Computed values

PBEsol run on hexagonal lithium peroxide, [11-20] axis strained uniaxially by +0.5% finished: lattice parameter a = 3.125 angstrom, c lattice constant = 7.557 angstrom, crystal density = 2.376 g/cm³, average nearest-neighbor distance ⟨dNN⟩ = 1.786 angstrom, smallest first-neighbour distance of oxygen = 1.531 angstrom, longest O bond length in the first coordination shell = 1.531 angstrom; vs measured: unstrained LiO (hexagonal, P63/mmc): density = 2.31 g/cm³ (298 K); unstrained LiO (P63/mmc): a = 3.183, c = 7.726 Å (diffraction)
PBE run on Tm4Ni2C5 (Pmm2) finished: lattice parameter a = 3.563 angstrom, lattice parameter b = 11.48 angstrom, c lattice constant = 3.659 angstrom
rVV10 run on Mn2AsBr (P3m1), pressure: 4 GPa finished: lattice parameter a = 3.758 angstrom, c lattice constant = 6.659 angstrom, crystal density = 5.398 g/cm³, average nearest-neighbor distance ⟨dNN⟩ = 2.474 angstrom, smallest first-neighbour distance of manganese = 2.432 angstrom, longest Mn bond length in the first coordination shell = 2.758 angstrom
PBEsol run on YCo4B (P6/mmm) finished: lattice parameter a = 4.926 angstrom, c lattice constant = 6.754 angstrom, crystal density = 7.849 g/cm³, average nearest-neighbor distance ⟨dNN⟩ = 2.225 angstrom; vs measured: a = 5.02 Å (CeCo4B type, 298 K)
r2SCAN run on SrCuSb (P63/mmc), +2% biaxial strain in the (0001) plane finished: lattice parameter a = 4.604 angstrom, c lattice constant = 8.776 angstrom, crystal density = 5.626 g/cm³, average nearest-neighbor distance ⟨dNN⟩ = 2.921 angstrom, smallest first-neighbour distance of antimony = 2.658 angstrom, longest Sb bond length in the first coordination shell = 2.658 angstrom; vs measured: unstrained SrCuSb (P63/mmc): a = 4.52, c = 8.81 Å (single crystal, single-crystal X-ray photographs)
PBE run on C14 Laves phase TiFe2 (P63/mmc), +3.6% uniaxial strain along [0001] (remark: doubtful) finished: lattice parameter a = 4.723 angstrom, c lattice constant = 8.032 angstrom, crystal density = 6.830 g/cm³, average nearest-neighbor distance ⟨dNN⟩ = 2.498 angstrom, smallest first-neighbour distance of iron = 2.335 angstrom, longest Fe bond length in the first coordination shell = 2.436 angstrom; vs measured: unstrained TiFe2 (hexagonal, P63/mmc): a = 4.78, c = 7.806 Å
PBE run on Zr10Al3Sb3 (P-62m) finished: lattice parameter a = 8.387 angstrom, c lattice constant = 5.720 angstrom, crystal density = 6.474 g/cm³, average nearest-neighbor distance ⟨dNN⟩ = 2.859 angstrom
PBE run on Sr2PdO3 (Immm), ε_biax = -1.5% in the (100) plane finished: lattice parameter a = 3.622 angstrom, lattice parameter b = 3.972 angstrom, c lattice constant = 12.69 angstrom, crystal density = 5.994 g/cm³, average nearest-neighbor distance ⟨dNN⟩ = 2.156 angstrom, smallest first-neighbour distance of oxygen = 1.986 angstrom; vs measured: Sr2PdO3 (Immm): a = 3.539, b = 3.985, c = 12.847 Å (diffraction, on the paper's own axes); unstrained Sr2PdO3 (Immm): density = 6.06 g/cm³ (X-ray density, X-ray powder diffraction)
PBEsol run on RuFe3Si4 (R3), ε_biax = +1% in the (0001) plane finished: lattice parameter a = 6.401 angstrom, c lattice constant = 7.739 angstrom, crystal density = 6.912 g/cm³, average nearest-neighbor distance ⟨dNN⟩ = 2.288 angstrom, smallest first-neighbour distance of silicon = 2.278 angstrom, longest Si bond length in the first coordination shell = 2.879 angstrom
PBEsol run on NiPd (R-3m), pressure: 3 GPa finished: lattice parameter a = 2.643 angstrom, c lattice constant = 12.47 angstrom, crystal density = 10.90 g/cm³, average nearest-neighbor distance ⟨dNN⟩ = 2.578 angstrom, mean bond length between the Ni site and its 12 nearest neighbours = 2.611 angstrom
PBEsol run on ordered AlP0.375As0.625 (R3m) finished: lattice parameter a = 3.961 angstrom, c lattice constant = 77.62 angstrom, crystal density = 3.228 g/cm³, average nearest-neighbor distance ⟨dNN⟩ = 2.410 angstrom, smallest first-neighbour distance of arsenic = 2.439 angstrom, longest As bond length in the first coordination shell = 2.458 angstrom
PBEsol run on TiNiSi4 (F222), pressure: 20 GPa finished: lattice parameter a = 4.458 angstrom, lattice parameter b = 7.566 angstrom, c lattice constant = 8.306 angstrom, crystal density = 5.189 g/cm³, average nearest-neighbor distance ⟨dNN⟩ = 2.438 angstrom, smallest first-neighbour distance of silicon = 2.435 angstrom